| Crystal | Space group | Case | experiment | Functional | Remark | Magnetic moment per atom [μB per atom] |
|---|---|---|---|---|---|---|
| cubic Mn3GaN | Pm-3m | - | - | DFT-PBEsol | - | 0.6 |
| tetragonal Bi2RuVO6 | P4/mmm | - | - | DFT (LDA) | - | 0.1 |
| Ag4MnO3 | Ama2 | - | - | DFT-r2SCAN | - | 0.0 |
| tetragonal Ba2TiRuO6 | P4/mmm | -1% (001) biaxial strain | - | DFT-PBE | doubtful | 0.0 |
| Cu3Au-type Ni3Pt | - | - | saturation moment per atom 0.415 μB (Cu3Au type, 0 K, ordered state) | rVV10 | - | 0.6 |
| tetragonal Fe5Co4Pd | P4/m | - | - | DFT (LDA) | - | 2.0 |
| monoclinic CsTlMnO2 | C2/m | - | - | PBE+U | - | 0.0 |
| monoclinic Ag2NiF5 | C2/c | - | - | PBE+U | - | 0.0 |
| cubic Ni | Fm-3m | - | saturation moment per atom 0.6 μB (bulk value) | DFT-r2SCAN | - | 0.7 |
| orthorhombic MnFe4Co2 | Fmm2 | - | - | DFT-PBEsol | - | 2.0 |
| rock-salt HoSb | - | at the lattice parameters of HoBi | - | DFT-PBEsol | - | 1.9 |
| orthorhombic CoRu | Cmme | - | - | LAK | - | 1.6 |
| monoclinic CoCu3Al5 | P2/m | at a pressure of 4 GPa | - | DFT-PBE | - | 0.0 |
| monoclinic NiWO4 | P2/c | uniaxial [100] strain of +1% | - | BLYP | not the ground state | 0.3 |
| orthorhombic TaTiO4 | Cmmm | - | - | DFT-PBE | - | 0.1 |
| cubic ZnCr2Se4 | Fd-3m | - | saturation moment per atom 0.8571 μB (spinel, 2 K, magnetisation) | DFT-PBEsol | - | 0.9 |